Calculated properties

CS14 (R-3m), at 3 GPa by r²SCAN+D4 -> volume 21.9 Å³ per atom [measured: CS14 (R-3m) at ambient pressure: volume 25.30 Å³/atom (diffraction)]
tetragonal InPt2TiCa (I-4m2, #119) by HSE06 -> volume 20.8 Å³ per atom
monoclinic Ni6Ru3WMo2 (C2/m, #12), (001) biaxial strain, ε = -2.4% by PET-OMat-S (machine-learned potential) -> volume 12.3 Å³ per atom
TaPtGe (P21/m) by vdW-DF-cx -> volume 16.3 Å³ per atom
monoclinic In2AuAgZr8 (C2/m, #12), (001) biaxial strain, ε = +3% by HSE06 -> volume 21.9 Å³ per atom
tetragonal AgMgCa (I4mm, #107) by r2SCAN -> volume 24.4 Å³ per atom
rutile SnO2 (P42/mnm) by PBEsol -> volume 12.2 Å³ per atom [measured: volume 11.91 Å³/atom (diffraction)]
cubic tantalum (Im-3m, #229), +2% uniaxial strain parallel to [001] by EAM (force field) -> volume 18.1 Å³ per atom [measured: unstrained Ta (Im-3m): volume 18.01 Å³/atom (diffraction)]
D022 Pd3Nb (I4/mmm, #139) by rev-vdW-DF2 -> volume 15.4 Å³ per atom [measured: volume 14.90 Å³/atom (diffraction)]
tetragonal ZnMoNbTi (P4mm, #99) by PBEsol -> volume 15.6 Å³ per atom
tetragonal yttrium orthovanadate (I4_1/amd, #141), (001) biaxial strain, ε = -4.5% by CHGNet 0.3.0 (machine-learned potential) -> volume 13.1 Å³ per atom [measured: unstrained YVO4 (I41/amd): volume 13.28 Å³/atom (diffraction)]
LuSbO4 (P21/c) by PBEsol -> volume 12.7 Å³ per atom
cubic In5Mg3Au4 (P-43m, #215) by HISS -> volume 22.7 Å³ per atom
PtSi2 (Pnnm) by r2SCAN -> volume 16.0 Å³ per atom
rhombohedral Sn4Ge3Pb2Si (R3m, #160) by PET-OMAD-S (machine-learned potential) -> volume 30.6 Å³ per atom
cubic zinc selenide (Fm-3m, #225) by PBEsol -> volume 18.2 Å³ per atom [measured: ZnSe (F-43m): volume 22.76 Å³/atom (diffraction)]